DFT results

## CuNi9O10 (P-1)
r2SCAN+U results
elastic shear modulus: 95 GPa
E: 247 GPa

## In2Te5(I) (Cc)
HSE06 results
calculated smallest direct gap: 1.60 eV
calculated band gap including spin-orbit coupling: 1.21 eV

## ferroelectric SrBi₂Nb₂O₉
r²SCAN results
density: 7.13 g cm⁻³
ΔE vs. competing phases: -18 meV atom⁻¹
cohesive energy E_c: 5.69 eV atom⁻¹
observed: density 7.275 g/cm³ (from XRD lattice parameters)

## CuCd₂GaTe₄ (I4̄2m, No. 121), point defect Vac_Te⁰
r2SCAN+rVV10 results
change in total cell magnetization due to one vacancy: 0.00 Bohr magnetons

## MgGeAs2 (I-42d)
r²SCAN results
E_f: -0.36 eV atom⁻¹

## Pb₂HgO₂I₂ (C2/m, No. 12)
r2SCAN+rVV10 results
E_f: -0.90 eV atom⁻¹

## Nb₄N₅ (I4/m, No. 87)
r2SCAN+rVV10 results
V/N: 11.2 Å^3/atom
observed: volume 11.28 Å³/atom (diffraction)

## Hf₅NiAs₃ (P6₃/mcm, No. 193)
r²SCAN results
density: 12.39 g cm⁻³
ΔE vs. competing phases: 141 meV atom⁻¹
cohesive energy E_c: 5.82 eV atom⁻¹
DOS at E_F: 0.62 per eV per atom

## CsHoTe2 (R-3m), (0001) surface
r2SCAN+rVV10 results
remark: may be polar
E_surf: 0.96 J/m^2

## MnSnO3 (R3c), (11-20) surface
r2SCAN+U+rVV10 results
remark: a learned potential puts a cut that couldn't be used 0.30 J/m² lower
semilocal electron affinity χ = E_vac − E_C: 4.88 eV
semilocal ionisation potential IP = E_vac − E_V: 6.07 eV

## Sr₂Zn₅Si₃ (101) (P4mm, No. 99)
r²SCAN results
adsorption energy of the undissociated NH₃ molecule with the r²SCAN meta-GGA: -0.81 eV

## Sn₅Te₇ (203̄) (C2/m, No. 12)
PBEsol results
E_vac − E_F: 4.84 eV